DFT results

monoclinic ordered Mg$_{2}$In$_{0.5}$Ga$_{0.5}$AsN$_{4}$ in Pm, #6 by MACE-MPA-0 (machine-learned potential) → mean atomic volume 12.7 Å³ per atom
Ta8Pd in I4/mmm by r²SCAN → mean atomic volume 17.6 Å³ per atom
tetragonal CaSnS$_{2}$ in P4/mmm, #123, +1.5% biaxial strain in the (001) plane by r²SCAN → mean atomic volume 24.5 Å³ per atom
SrClBr in R-3m, +1% biaxial strain in the (11-20) plane by PET-MAD-S 1.6 (machine-learned potential) → mean atomic volume 31.4 Å³ per atom
rhombohedral Ba$_{2}$LaTaO$_{6}$ in R$\bar{3}$, #148, +1.6% uniaxial strain along [1-100] by HSE → mean atomic volume 16.2 Å³ per atom
WC-type ZrS by HISS → mean atomic volume 17.5 Å³ per atom; vs lab value: ZrS (P4/nmm): volume 19.88 Å³/atom (diffraction)
Cd3HgS2Se2 in R3m, +1% biaxial strain in the (10-10) plane by optB88-vdW → mean atomic volume 28.6 Å³ per atom
Ni6CoSb in P-6m2 by r²SCAN → mean atomic volume 11.6 Å³ per atom